Calculated properties

Within PET-OMat-S (machine-learned potential), GaAlAsSb (P3m1, trigonal) is found to have a min. optical phonon freq. at Γ (imag. as negative) of 54.03 cm-1.
Within DFT (PBEsol), the TaNb2C3(001) surface (I4/mmm, tetragonal) (film thickness 13.4 Å) is found to have a surface formation energy of 1.72 J/m².
the CdZn2Se3(010) surface (Imm2, orthorhombic) (film thickness 18.7 Å) was studied in PBEsol+D3(BJ), where its surface formation energy equals 0.75 J/m².
Within HSE03, VNbO5 (P1, triclinic) is found to have a computed bandgap energy of 2.91 eV.
the Hf2N2O(001) surface (C2/c, monoclinic) (film thickness 4.8 Å) was studied in LAK, where its ionization potential (IP) equals 2.78 eV.
the ZrTa5C6(100) surface (C2/m, monoclinic) (film thickness 9.6 Å) was studied in DFT (r2SCAN) (remark: doubtful: it includes the strain energy of another functional's geometry), where its surface formation energy equals 3.60 J/m².
Within DFT-LDA, In2SiGeO7 (Imma, orthorhombic) is found to have an orientationally averaged effective hole mass (harmonic average) of 4.059 m₀.
Within DFT (PBE), the (0001) surface of Rb3Bi (P63/mmc) (17.4 Å film) (remark: doubtful: the gap is so narrow that the bands may be crossed or inverted) is found to have a computed bandgap energy of 0.03 eV.
Within rSCAN, an atomically thin sheet of InSbTe3 (remark: doubtful) is found to have an ionization potential (IP) of 5.43 eV.
Within DFT-LDA, Te-site Bi (BiTe) in a sheet of HfSTe (14.3% Bi doping) is found to have an electronic density of states near the Fermi level (within about 0.4 eV) of 0.309 states/eV per atom.
Within DFT-LDA, an atomically thin sheet of rucklidgeite (PbBi2Te4) (1L nanosheet) is found to have a cleaving energy of 0.30 J/m².
Within DFT (PBEsol), the (010) surface of β-Ag2Te (P21/c) (8.8 Å film) is found to have a WF of 4.72 eV.
Within DFT (PBEsol), Si-site P (PSi) (9-fold site) in Os2Si3 (Pbcn, orthorhombic) (site fraction 1/24) is found to have a unit-cell parameter a of 11.10 Å, a unit-cell edge length b of 8.939 Å, a c-axis lattice parameter of 5.624 Å, a doped-site bond distance d_avg, averaged over the 9 nearest neighbours of 2.635 Å and a relative change in mean atomic volume of -0.041 %.
Within DFT (PBEsol), a film with its surfaces parallel to the (001) planes of FeB (about 7 Å thick, with aluminum in place of the outermost boron) is found to have a magnetic moment per atom of 0.60 Bohr magnetons per atom.
Measurements on GaP (wurtzite, P63mc) find a band gap of 2.13 eV (nanostructure, 4 K). wurtzite GaP (P63mc) was studied in HSE06@PBE, where its computed bandgap energy equals 2.16 eV.
A neutral He interstitial (He_i) in ordered In0.75Ga0.25P (P-43m, cubic) (32-atom cell, μ_i = μ_i(pure element)) was studied in MACE-MPA-0 (machine-learned potential), where its ΔE_f equals 0.47 eV.
Within DFT (r2SCAN), neutral interstitial O (O_i) in HfWO5 (Pmma, orthorhombic) (28-atom cell, μ_i = μ_i(pure element)) (remark: doubtful: it includes the strain energy of another functional's geometry) is found to have a ΔE_f of 0.90 eV.
The (10-10) surface of ZrTaN2 (P-3m1) (5.2 Å film) was studied in DFT (PBEsol), where its electronic density of states near the Fermi level (within about 0.2 eV) equals 0.697 states/eV per atom.
Within MACE-MPA-0 (machine-learned potential), a neutral Mg antisite on the Se site (MgSe) in kieserite-type MgH2SeO5 (C2/c, monoclinic) (36-atom cell, μ_i = μ_i(pure element)) is found to have a ΔE_f of 4.47 eV.
Measurements on BN (P-6m2) find an optical gap of 5.83 eV (film, 1 layer, UV-vis absorption). Within DFT (r2SCAN), a sheet of BN (P-6m2) (2 layers) is found to have a computed bandgap energy of 5.05 eV.
Within PET-MAD-S 1.6 (machine-learned potential), a neutral Mo antisite on the Ta site (MoTa) (next to 6 N) in Mo2Ta2CN3 (P3m1, trigonal) (32-atom cell, μ_i = μ_i(pure element)) is found to have a ΔE_f of 1.18 eV.
When Ir (Fm-3m) is measured, the volume is 14.15 Å³/atom (diffraction). Within r²SCAN+rVV10, fcc Ir (Fm-3m, cubic) is found to have a volume per atom of 14.2 A^3/atom.
Within DFT-LDA, a neutral vacant O site (VO) (next to 1 Ge and 2 Si) in ordered Ge0.5Si0.5O2 (Cmmm, orthorhombic) (biaxial ε_∥ = +1.6% on (001) ≡ {001}_tet, 24 atoms/cell, μ_i from the pure elements) (remark: doubtful: it includes the strain energy of another functional's geometry) is found to have a ΔE_f of 5.01 eV.
Within DFT (r2SCAN), B-site C (CB) in YB6 (Pm-3m, cubic) (4.17% C doping) is found to have a unit-cell parameter a of 4.080 Å, a doped-site bond distance d_avg, averaged over the 5 nearest neighbours of 1.653 Å and a relative change in mean atomic volume of -0.744 %.